Simulation summary

| Compound | Symmetry | System | Method | Remark | Result | experiment |
|---|---|---|---|---|---|---|
| Ag<sub>2</sub>Te | I4/mmm, no. 139 | - | mBJ | doubtful: the gap is so narrow that the bands may be crossed or inverted | computed direct band gap 0.115 eV | - |
| Al4P3N | P-43m | - | r2SCAN | - | directional harmonic mean hole mass ⟨1/m<sub>h</sub>*⟩⁻¹ 0.414 m₀; G<sub>Hill</sub> 63.21 GPa; Hill-averaged Young's modulus 158.9 GPa; C<sub>11</sub> 167.1 GPa; C<sub>12</sub> 80.03 GPa | - |
| TiGeO<sub>4</sub> | Cmmm, no. 65 | -1.6% equibiaxial strain in (001) | optB88-vdW | - | computed direct band gap 1.141 eV | - |
| Mn<sub>2</sub>O<sub>3</sub> | R-3c, no. 167 | ferromagnetic order | r2SCAN | doubtful: it includes the strain energy of another functional's geometry | ΔH<sub>f</sub> -1.87 eV per atom | Mn2O3 (Ia-3): formation enthalpy = -961.5 kJ/mol, or -1.993 eV/atom (powder, 298.15 K, solid-state cell emf at 900-1250 K) |
| ZnSO<sub>4</sub> | F-43m, no. 216 | under an applied pressure of 3 GPa | PBE | - | effective mass of electrons 0.52 m₀ | - |
| zinc blende GaP | F-43m, no. 216 | using the AlP cell parameters | HSE06@PBE | - | computed direct band gap 2.436 eV | unstrained GaP (zincblende, F-43m): smallest direct gap = 2.78 eV (300 K, at zone centre) |
| AlTaO4 | Pnc2 | - | r2SCAN | - | ΔH<sub>f</sub> -3.17 eV per atom | - |
| Sn<sub>2</sub>NBr | - | nanosheet, +0.8% in-plane uniaxial strain perpendicular to the shortest lattice vector | HSE06@PBE | - | computed bandgap 1.09 eV | - |
| BaAlSiH | P3m1, no. 156 | -0.5% equibiaxial strain in (0001) | PBE | - | directional harmonic mean hole mass ⟨1/m<sub>h</sub>*⟩⁻¹ 0.713 m₀; energy difference ΔE with respect to the unstrained lattice 0.499 meV atom⁻¹; half-trace of the in-plane stress tensor (compression negative) -0.706 GPa | - |
| CdCoF<sub>4</sub> | Cmmm, no. 65 | opposite spins on successive (010) layers | HSE03 | - | net spin moment 0.00 μB/atom | - |
| Cs<sub>2</sub>RbF<sub>3</sub> | I4/mmm, no. 139 | -1.2% equibiaxial strain in (110) | PBE | without LO-TO splitting | ω<sub>max</sub>(Γ) 195 cm^-1 | - |
| TiNb<sub>4</sub>Ru<sub>5</sub> | P4/mmm, no. 123 | under +3.6% shear between [001] and [100] | LDA | - | computed bandgap 0.00 eV | - |
| IrSi | Pm-3m, no. 221 | - | PW91 | - | density of states N(E) averaged over approximately E<sub>F</sub> ± 0.2 eV 1.155 states/eV per atom | - |
| In<sub>2</sub>GaSb<sub>3</sub> | C222<sub>1</sub>, no. 20 | - | MACE-MPA-0 (machine-learned potential) | - | bulk modulus B 43 GPa | - |
| ScZnAlO<sub>4</sub> | R3m, no. 160 | -1% equibiaxial strain in (0001) | rigid-ion Morse (force field) | - | energy difference ΔE with respect to the unstrained lattice 2.046 meV atom⁻¹; half-trace of the in-plane stress tensor (compression negative) -3.150 GPa | - |
| Cd<sub>2</sub>Sb<sub>2</sub>O<sub>5</sub> | P-3m1, no. 164 | - | rev-vdW-DF2 | doubtful | density of states N(E) averaged over approximately E<sub>F</sub> ± 0.2 eV 0.067 states/eV per atom | - |